| compound | space group | system | method | remark | result | measured |
|---|---|---|---|---|---|---|
| Al39Ti19Hf2(100) slab | Pmmm, orthorhombic | - | r²SCAN | - | surface energy 1.9 J/m² | - |
| Be3WN4 | P63mc | - | r²SCAN | - | net moment 0.0 μB per atom | - |
| Nb7V8O32P | P1, triclinic | - | r2SCAN+U | - | density 5.12 g/cm³; energy above competing phases 60 meV/atom | - |
| Al2Ni3Ti | P-3m1, trigonal | - | r²SCAN | - | volume 12 Å³ per atom | - |
| AlVO4 (aluminium vanadate) | C2/m, monoclinic | - | HSE06 | - | computed least direct gap 3.90 eV | - |
| CdLi2SiS4 | Pmn21, orthorhombic | - | r²SCAN | - | density 2.84 g/cm³; energy above competing phases -31 meV/atom; cohesive energy 3.72 eV/atom | density = 2.88 g/cm³ (orthorhombic, X-ray density) |
| CuHgBeAlTe4 | I-4 | (001) surface | r2SCAN+rVV10 | may be polar | surface energy 0.6 J/m² | - |
| BeBiSiBO6 | Pca21, orthorhombic | - | DD-RSH-CAM with spin-orbit coupling | - | computed band gap 5.6 eV | - |
| Ta4BC3 | Pm-3m, cubic | - | r²SCAN | - | shear modulus 228 GPa; Young's modulus 554 GPa | - |
| ordered TiGa0.5Al0.5(111) slab | P4/mmm, tetragonal | - | r²SCAN | - | surface energy 1.8 J/m² | - |
| ZnCdTh2As2N2 | P2/m, monoclinic | - | r2SCAN+rVV10 | - | bulk modulus 101 GPa | - |
| CuCeSi | P63/mmc, hexagonal | - | r²SCAN | - | energy of formation -0.6 eV per atom | - |
| Ga2Ni5P | Cmmm, orthorhombic | - | r²SCAN | - | energy of formation -0.3 eV per atom | - |
| NiHf3S6 | P31m | - | r²SCAN | - | density 6.54 g/cm³; cohesive energy 5.77 eV/atom | - |
| In2Te(10-10) slab | P-3m1, trigonal | - | r2SCAN+rVV10 | - | surface energy 0.4 J/m² | - |
| Nb15TcC16 | I4mm | - | r²SCAN | - | computed band gap 0.0 eV | - |
| BeZn4Cu4Li6Si5S20(100) slab | I-4, tetragonal | - | r²SCAN | - | surface energy 0.6 J/m² | - |
| InGaN2 | P-4m2 | - | HSE06 | - | computed band gap 1.1 eV | In0.5Ga0.5N (alloy, wurtzite, P63mc): band gap = 1.75 eV (film, 295 K, optical absorption) |
| Ta3BiO9 | P21/m, monoclinic | - | the study of doping limits (r2SCAN, against HSE06's band edges) | - | n-type doping limit below the conduction-band bottom 1.24 eV; p-type doping limit above the valence-band top 1.73 eV | - |
| BaRhPdInPb | P4/nmm | (102) surface | r²SCAN | - | work function 3.7 eV | - |
| ordered In0.25Al0.75P | I-42m, tetragonal | - | r²SCAN | - | volume 22 Å³ per atom | - |
| Zr6Al2N | Fm-3m | - | r²SCAN | - | bulk modulus 122 GPa | - |
| NbTa15CuAg15O48 | R3, rhombohedral | - | r2SCANh | - | volume 12 Å³ per atom | - |
| BeCu2GeSe4 | I-42m, tetragonal | - | HSE06 | - | net moment 0.0 μB per atom | - |
| AuPd3S4(001) slab | P2/m, monoclinic | slab: large | r²SCAN | - | adsorption energy of OH by r2SCAN 0.49 eV; adsorption energy of OOH by r2SCAN 3.78 eV; adsorption energy of OH less that of OOH by r2SCAN -3.28 eV | - |
| YScO3 (yttrium scandate) | P63cm, hexagonal | - | r²SCAN | - | energy of formation -3.8 eV per atom | - |
| Hf2Lu3N5 | R-3m, rhombohedral | - | r²SCAN | - | bulk modulus 226 GPa | - |
| Al4Ac | P-6m2, hexagonal | - | r2SCAN, from the Fermi surface | - | mean plasma frequency 4.86 eV | - |
| Sb5Se5S2 | C2/m, monoclinic | - | r2SCAN+rVV10 | - | net moment 0.0 μB per atom | - |
| AlAgCs4Ge2Se8 | C2, monoclinic | - | HSE06+D3 | - | net moment 0.0 μB per atom | - |
| Mn35Sb2O40 | P-1, triclinic | - | r2SCAN+U | - | density 5.31 g/cm³; energy above competing phases 51 meV/atom | - |
| ScGe4Te2 | P-3m1 | - | r²SCAN | - | density 5.20 g/cm³; energy above competing phases 45 meV/atom; cohesive energy 3.92 eV/atom; states at Fermi level 0.10 per eV per atom | - |